Ba2AlGaSn2H2 [P3m1], +2.25% uniaxial strain along [0001], other dimensions held; HSE06; calculated energy band gap 0.98 eV
tetragonal Ta2Mo3 [I4/mmm, #139]; r²SCAN; bulk modulus K 247 GPa
CrRu2Rh6 [C2/m], +2.4% biaxial strain in the (001) plane; HSEsol; calculated energy band gap 0.00 eV
MgHg4Se2Te3 [C2/m]; PBEsol; calculated density 8.970 g cm⁻³; average nearest-neighbor distance 2.862 Å; unit cell dimension a 13.71 Å; lattice parameter b 4.121 Å; lattice constant c 10.17 Å; β (conventional cell) 118.3 °
orthorhombic YbNiIn2 [Cmcm, #63], -2% uniaxial strain along [010]; HSE12s; calculated energy band gap 0.00 eV
CaPt2GaPb [P4/nmm], -0.8% biaxial strain in the (001) plane; PBEsol; V/N 20.5 Å³ per atom
orthorhombic Mg4SeSTe2 [Aem2, #39]; PET-MAD-S 1.6+D3(BJ) (machine-learned potential); Hill-averaged shear modulus GH 15.96 GPa; E_Hill 42.79 GPa; isotropic Poisson ratio (VRH) 0.341; longitudinal sound velocity vl (polycrystalline) 4.402 km/s; vt (polycrystal) 2.163 km/s; elastic-constant Debye temperature TD 237.6 K
tetragonal NbCo2Cu [I4/mmm, #139]; MACE-MPA-0 (machine-learned potential); V/N 12.6 Å³ per atom
monoclinic Cs2KHS2O8 [C2/m, #12]; r²SCAN (remark: doubtful); harmonic average of the effective mass of holes over crystal directions 6.063 m0
trigonal Nb3Co4Ag [P3m1, #156]; PET-OMat-S (machine-learned potential); V/N 14.8 Å³ per atom
trigonal Sn4CGe3 [P3m1, #156]; GFN1-xTB (tight binding); V/N 24.0 Å³ per atom
rhombohedral In2B2Al3As7 [R3m, #160], -3% biaxial strain in the (0001) plane; HSE06; calculated minimum direct band gap 0.194 eV
triclinic Zr3SnSe6Te2 [P1, #1], at 2 GPa; EV93; calculated energy band gap 0.00 eV
tetragonal Ni9GaGe2 [I4/mmm, #139], I4/mmm order with 67% unlike pairs; SevenNet-l3i5 (machine-learned potential); V/N 11.4 Å³ per atom
orthorhombic Pb2MgSbBi [Cmc21, #36]; PBEsol; bulk modulus K 33 GPa
Ga5H9 [I4mm]; G0W0+BSE; median optical transition energy 6.572 eV
rhombohedral GeSb2S4 [R3m, #160]; PET-MAD-S 1.6 (machine-learned potential) (remark: doubtful: it includes the strain energy of another functional's geometry); total-energy difference E − E_I-4m2 -61.63 meV atom⁻¹
BaPt2B2 [I4/mmm]; MS-PBEl; E_form -0.37 eV atom⁻¹
BaAlAsPO8 [P3m1], +3.6% shear strain between [1-100] and [0001]; HSE06; calculated energy band gap 0.00 eV
orthorhombic Cu3AsTe4 [Pmn21, #31], +0.75% biaxial strain in the (001) plane; PBEsol+D3; calculated energy band gap 0.00 eV
B2 NiMn, +1% uniaxial strain along [001]; PBEsol; calculated density 7.984 g cm⁻³; average nearest-neighbor distance 2.485 Å; distance from manganese to the closest atom in its first coordination shell 2.485 Å; distance from manganese to the furthest atom in its first coordination sphere 2.485 Å; avg. transverse strain εT -0.485 %
trigonal In3Al3P5Sb [P3m1, #156], +1.5% biaxial strain in the (10-10) plane; r²SCAN; V/N 24.8 Å³ per atom
hexagonal NaGaSbH [P63mc, #186]; r²SCAN; E_form -0.33 eV atom⁻¹
Na2AlH5 [P4/mmm], +3.6% biaxial strain in the (110) plane, other dimensions held; HSE06; absorption edge at α = 10 μm⁻¹ 5.577 eV; reflectance at 589 nm 6.501 %; refractive index at 589 nm 1.684; imaginary refractive index (589 nm) 0.000; refractive index at 193 nm 2.155; imaginary refractive index (193 nm) 0.530
V2Pt3 [Immm]; SCAN+rVV10; electronic density of states near the Fermi level (within about 0.2 eV) 0.771 states/eV per atom
monoclinic Ga2Al8P4Sb5As [C2, #5], +2% biaxial strain in the (001) plane, other dimensions held; PBEsol; CBM effective mass 0.12 m0
orthorhombic Be2PN3 [Cmc21, #36]; PET-OMat-S (machine-learned potential); bulk modulus K 216 GPa
orthorhombic LaAuO2 [Pnnm, #58]; DD-RSH-CAM; calculated minimum direct band gap 4.023 eV
MnS2 [P-3m1], +3.6% biaxial strain in the (0001) plane; PBEsol+DMFT; calculated energy band gap 0.00 eV [lab value: unstrained MnS2 (Pa-3): band gap = 2.0 eV (approximate value quoted from Zhou et al.)]
BaSiO3 [R-3m], +0.75% biaxial strain in the (0001) plane; CHGNet 0.3.0 (machine-learned potential); V/N 12.4 Å³ per atom
monoclinic Sr2NbN3 [C2/c, #15]; PBEsol; harmonic average of the effective mass of holes over crystal directions 1.684 m0
cubic TiMnFePt [F-43m, #216], +2.25% biaxial strain in the (001) plane, other dimensions held; MACE-MPA-0 (machine-learned potential); strain-induced change in total energy 15.01 meV atom⁻¹; avg. in-plane stress (+ = tension) 7.095 GPa